Task: estimate the SevenNet-0 (machine-learned potential) result for AuCu2Al3 [P4/mmm, no. 123] (remark: without LO-TO splitting).
Answer: maximum zone-center phonon frequency (no LO-TO splitting) 359 cm-1

Task: estimate the LDA result for carbon disulfide [P4_2/mnm, no. 136] (3 GPa) (remark: without LO-TO splitting).
Answer: maximum zone-center phonon frequency (no LO-TO splitting) 1525 cm-1
Experiment gives CS2 (Cmce) at ambient pressure a highest zone-centre phonon of 1530 cm⁻¹ (ATR infrared).

Q: What does HSE06 give for ScInTe2 [R-3m, no. 166] (remark: without LO-TO splitting)?
A: The maximum zone-center phonon frequency (no LO-TO splitting) is 242 cm-1.

Task: estimate the WC result for Ba2Ca2Sb2Se [I4/mmm, no. 139] (remark: without LO-TO splitting).
Answer: maximum zone-center phonon frequency (no LO-TO splitting) 348 cm-1

Task: estimate the PET-OMat-S (machine-learned potential) result for Na2LiCa6N3S3 [C2/m, no. 12] (remark: without LO-TO splitting).
Answer: maximum zone-center phonon frequency (no LO-TO splitting) 630 cm-1

Task: estimate the HSE06+D3(BJ) result for C16H6F4N2O2 [P2_1/c, no. 14] (remark: without LO-TO splitting).
Answer: maximum zone-center phonon frequency (no LO-TO splitting) 3528 cm-1

Q: What does PET-OMAD-S+D3(BJ) (machine-learned potential) give for C12H12CrO6 [R3] (at 1.5 GPa) (remark: without LO-TO splitting)?
A: The maximum zone-center phonon frequency (no LO-TO splitting) is 3118 cm-1.

Task: estimate the PBEsol result for ordered AlP0.2As0.8 [Imm2, no. 44] (remark: without LO-TO splitting).
Answer: maximum zone-center phonon frequency (no LO-TO splitting) 420 cm-1